First-principles data

PW91 gives the (110) surface plane of zinc-blende GaN [No. 216] (8.0-Å-thick slab) an electron affinity of 4.35 eV. Measurements on GaN (wurtzite, P63mc) find an electron affinity of 4.1 eV (298 K).

PET-MAD-S 1.6 (machine-learned potential) predicts that HfZr2N3 [C2/m] (remark: without LO-TO splitting) has a top zone-centre optical mode of 512 cm⁻¹.

PBE+D3(BJ) gives TiBr<sub>3</sub> [No. 2] an a-axis length of 6.258 angstrom, a lattice parameter b of 6.305 angstrom, a lattice constant c of 7.175 angstrom, a ρ<sub>calc</sub> of 4.497 g/cm³, an avg. NN distance r<sub>NN</sub> of 2.544 angstrom and an average interlayer spacing of 6.194 angstrom. Experiment gives it a = 6.424, b = 6.438, c = 7.236 Å (crystal structure determination, on the paper's own axes). Experiment gives TiBr3 (phase not stated) a density of 4.24 g/cm³ (293 K, pycnometry).

optB88-vdW gives a sheet of ScNbSe2Te2 [Pmn21] (1 layer) an energy of cleavage of 0.35 J m-2.

SevenNet-0 (machine-learned potential) predicts that the (100) surface plane of TiGeSb [No. 129] (5.5-Å-thick slab) has an E<sub>surf</sub> of 1.01 J m-2.

PBE+D3 gives thortveitite-type Mg<sub>2</sub>As<sub>2</sub>O<sub>7</sub> (remark: doubtful: it includes the strain energy of another functional's geometry) a ΔE<sub>f</sub> of -1.73 eV/atom.

DFT (PBE) predicts that the (10-10) surface plane of InSc<sub>2</sub>N<sub>3</sub> [No. 164] (5.6-Å-thick slab) has an E<sub>surf</sub> of 2.52 J m-2.

PBE+D3(BJ) predicts that a sheet of PtSTe [No. 186] (3 layers thick) (remark: doubtful) has a WF of 4.26 eV.

DFT (PBEsol) gives the point defect Hg<sub>Al</sub> in AlInLi<sub>2</sub>Se<sub>4</sub> [No. 82] (1 out of 4) (remark: doubtful) a total spin magnetic moment of the cell of 0.384 Bohr magnetons and a largest atomic spin magnetic moment of 0.034 Bohr magnetons.

SCAN gives a neutral Ge-on-Si antisite (site 6 of 6) in SiGe [P1] (48-atom cell, Ge-rich) (remark: doubtful: it includes the strain energy of another functional's geometry) an E<sub>form</sub> of 0.04 eV.

revPBE predicts that the (001) surface of Mn [P4132] (7.4 Å film) (remark: doubtful) has a WF of 4.29 eV. Measurements on Mn (I-43m) find a work function of 3.8 eV (photoelectric).

PW91 predicts that L10 NiFe [P4/mmm] has a density of states N(E) averaged over approximately E<sub>F</sub> ± 0.2 eV of 0.583 states/eV per atom, an average band velocity magnitude at E<sub>F</sub> of 4.902 10⁵ m/s, a spin polarisation of the electronic states near the Fermi level of -42.63 % and a largest atomic spin magnetic moment of 2.581 Bohr magnetons. When NiFe (alloy, Fm-3m) is measured, the ordered moment is 2.6 μB (for Fe, neutron diffuse scattering).

DFT (PBE) gives a (11-20) film of Al<sub>2</sub>CTe (film thickness ~7 Å, plane indexed on the ordered lattice, Se replacing the outermost Te atoms) an electron affinity of 3.99 eV.

DFT (PBE) gives SnHfSr<sub>2</sub>O<sub>6</sub> [No. 87] a conduction-band effective mass of 0.39 m0.

DFT (PBE) predicts that RuZr<sub>2</sub>Sr<sub>3</sub>O<sub>9</sub> [No. 164] has a density of states N(E) averaged over approximately E<sub>F</sub> ± 0.4 eV of 0.199 states/eV per atom, a spin polarisation of the electronic states near the Fermi level of -75.16 % and a largest atomic spin magnetic moment of 1.407 Bohr magnetons.

PBEsol+D3 gives the (11-20) surface of Bi2TeSe [R-3m] (9.4 Å film) a density of states N(E) averaged over approximately E<sub>F</sub> ± 0.2 eV of 0.536 states/eV per atom.

DFT (PBEsol) predicts that Ga<sub>3</sub>InSb<sub>4</sub> [No. 215] (remark: doubtful: the k-mesh, or the interpolation on it, may be too coarse) has a θ<sub>D</sub> from elastic constants of 186.1 K.

MACE-MPA-0+D3(BJ) (machine-learned potential) predicts that the (001) surface of TiGe2O6 [C2] (11.7 Å film) has an E<sub>surf</sub> of 0.67 J m-2.

DFT (PBE) predicts that the (11-20) surface of Mg2AsI [R3m] (6.6 Å film) (remark: doubtful: the cell's symmetry or starting geometry may have kept it from a lower structure) has an avg. NN distance r<sub>NN</sub> of 2.601 angstrom, a film thickness measured between the outermost atomic centers of 4.952 angstrom and a shortest interatomic distance of 2.477 angstrom.

DFT (PBE) predicts that the (100) surface plane of TiO<sub>2</sub>-II [No. 60] (9.0-Å-thick slab) has an electron affinity of 5.41 eV. Experiment gives TiO2 (rutile, P42/mnm) an electron affinity of 4 eV.

DFT (PBE) predicts that the (11-20) surface plane of GaCo<sub>4</sub>Be<sub>2</sub>Ge [No. 166] (3.8-Å-thick slab) has a calculated band gap of 0.00 eV.

DFT-LDA predicts that PbSnI4 [R-3m] has a K<sub>0</sub> of 17 GPa.

vdW-DF-cx gives the (11-20) surface plane of AlBNSb [No. 156] (3.4-Å-thick slab) an electron affinity of 3.26 eV.

DFT-LDA gives Ga<sub>3</sub>AsSb<sub>2</sub> [No. 156] (remark: doubtful) a density of states N(E) averaged over approximately E<sub>F</sub> ± 0.4 eV of 0.053 states/eV per atom.